{"compound": "La₄AuO₄I₃", "space_group": "No. 38", "method": "HSE06", "computed direct gap Eg^dir [eV]": 3.39, "computed band gap with SOC [eV]": 3.04, "computed minimum direct band gap with spin-orbit coupling [eV]": 3.30}
{"compound": "Al(OH)₂At·2H₂O", "space_group": "No. 15", "method": "r2SCAN+rVV10", "computed direct gap Eg^dir [eV]": 4.01, "computed band gap with SOC [eV]": 3.27, "computed minimum direct band gap with spin-orbit coupling [eV]": 3.27}
{"compound": "ordered CsScTe₀.₅Se₁.₅", "space_group": "No. 156", "method": "r2SCAN+rVV10", "computed direct gap Eg^dir [eV]": 1.51, "computed band gap with SOC [eV]": 0.64}
{"compound": "ZnMn₃O₇", "space_group": "No. 148", "method": "HSE06", "computed direct gap Eg^dir [eV]": 3.45}
{"compound": "LiTl₃Pa₂Se₆", "space_group": "No. 12", "method": "r2SCAN+rVV10", "computed direct gap Eg^dir [eV]": 0.51, "computed band gap with SOC [eV]": 0.32}
{"compound": "NaMnIn₂Cl₅", "space_group": "No. 36", "method": "HSE06", "computed direct gap Eg^dir [eV]": 3.18}
{"compound": "Rb₂KCd₂Cl₇", "space_group": "No. 139", "method": "HSE06", "computed direct gap Eg^dir [eV]": 4.56, "computed band gap with SOC [eV]": 3.92}
{"compound": "Na₂SiO₂(OH)₂·4H₂O", "space_group": "No. 2", "method": "HSE06", "computed direct gap Eg^dir [eV]": 6.49, "computed band gap with SOC [eV]": 6.41}
{"compound": "CaLa2O4", "space_group": "Pnma", "method": "HSE06", "computed direct gap Eg^dir [eV]": 4.74, "computed band gap with SOC [eV]": 4.50}
{"compound": "BaMo₂H₈", "space_group": "No. 8", "method": "HSE06", "computed direct gap Eg^dir [eV]": 0.40, "computed band gap with SOC [eV]": 0.33, "computed minimum direct band gap with spin-orbit coupling [eV]": 0.40}
{"compound": "KUTaS₆", "space_group": "No. 149", "method": "HSE06", "computed direct gap Eg^dir [eV]": 1.78, "computed band gap with SOC [eV]": 1.52, "computed minimum direct band gap with spin-orbit coupling [eV]": 1.52}
{"compound": "MnC10O2N8H8", "space_group": "P-1", "method": "HSE06", "computed direct gap Eg^dir [eV]": 2.59}
{"compound": "orthorhombic-II hafnium oxide", "lab value": "HfO2 (monoclinic, P21/c): smallest direct gap = 5.61 eV (powder, 300 K, diffuse reflectance), band gap = 6.0 eV (approximate)", "method": "HSE06", "computed direct gap Eg^dir [eV]": 4.98, "computed band gap with SOC [eV]": 4.92, "computed minimum direct band gap with spin-orbit coupling [eV]": 4.92}
{"compound": "Mn₂RhS₄", "space_group": "No. 74", "method": "HSE06", "computed direct gap Eg^dir [eV]": 0.57}
{"compound": "HoErY2N4", "space_group": "P2/m", "method": "HSE06", "remark": "4f levels left out", "computed direct gap Eg^dir [eV]": 1.01}
{"compound": "Pb₃P₆O₆N₈", "space_group": "No. 147", "method": "HSE06", "computed direct gap Eg^dir [eV]": 4.06, "computed band gap with SOC [eV]": 3.61, "computed minimum direct band gap with spin-orbit coupling [eV]": 3.64}
{"compound": "Pb₂HoAl₃O₈", "space_group": "No. 224", "method": "HSE06", "remark": "4f levels left out", "computed direct gap Eg^dir [eV]": 4.39}
{"compound": "Cu2CdI4", "space_group": "P-42m", "method": "HSE06", "computed direct gap Eg^dir [eV]": 2.43, "computed band gap with SOC [eV]": 2.20, "computed minimum direct band gap with spin-orbit coupling [eV]": 2.20}
{"compound": "Na2BeF4", "space_group": "P21/c", "method": "HSE06", "computed direct gap Eg^dir [eV]": 9.21, "computed band gap with SOC [eV]": 9.21}
{"compound": "Na2CeMnCl8", "space_group": "P2/m", "method": "HSE06", "computed direct gap Eg^dir [eV]": 1.53}
{"compound": "La₂MnAlS₆", "space_group": "No. 14", "method": "HSE06", "computed direct gap Eg^dir [eV]": 1.25}
{"compound": "CoNb2(P2O7)3", "space_group": "P21/c", "method": "HSE06", "computed direct gap Eg^dir [eV]": 2.45}
{"compound": "C₁₄H₁₄BrNO₂", "space_group": "No. 9", "method": "HSE06", "computed direct gap Eg^dir [eV]": 5.50, "computed band gap with SOC [eV]": 5.50}
{"compound": "Er₂H₂I₃Cl", "space_group": "No. 156", "method": "r2SCAN+rVV10", "remark": "4f levels left out", "computed direct gap Eg^dir [eV]": 3.69, "computed band gap with SOC [eV]": 3.24, "computed minimum direct band gap with spin-orbit coupling [eV]": 3.36}
{"compound": "Tl₂Fe₂Cl₇", "space_group": "No. 8", "method": "HSE06", "computed direct gap Eg^dir [eV]": 2.88, "computed band gap with SOC [eV]": 2.31}
{"compound": "ordered Cs₀.₅Na₀.₅VBr₄", "space_group": "No. 148", "method": "HSE06", "computed direct gap Eg^dir [eV]": 3.18}
{"compound": "half-Heusler ScAuPb", "method": "HSE06", "computed direct gap Eg^dir [eV]": 0.54, "computed band gap with SOC [eV]": 0.07, "computed minimum direct band gap with spin-orbit coupling [eV]": 0.43}
{"compound": "KAgNpBr₆", "space_group": "No. 163", "method": "r2SCAN+rVV10", "computed direct gap Eg^dir [eV]": 1.18, "computed band gap with SOC [eV]": 1.18}
{"compound": "Ho₅O₄(TeO₃)₂Cl₃", "space_group": "No. 12", "method": "HSE06", "remark": "4f levels left out", "computed direct gap Eg^dir [eV]": 4.91, "computed band gap with SOC [eV]": 4.89, "computed minimum direct band gap with spin-orbit coupling [eV]": 4.89}
{"compound": "TlAgZrSe3", "space_group": "P21/m", "method": "r2SCAN+rVV10", "computed direct gap Eg^dir [eV]": 0.94, "computed band gap with SOC [eV]": 0.78}
{"compound": "CdGa₂Br₆", "space_group": "No. 15", "method": "HSE06", "computed direct gap Eg^dir [eV]": 3.72, "computed band gap with SOC [eV]": 3.64}
{"compound": "RbLaPuCl6", "space_group": "P-31c", "method": "r2SCAN+rVV10", "computed direct gap Eg^dir [eV]": 0.57, "computed band gap with SOC [eV]": 0.36}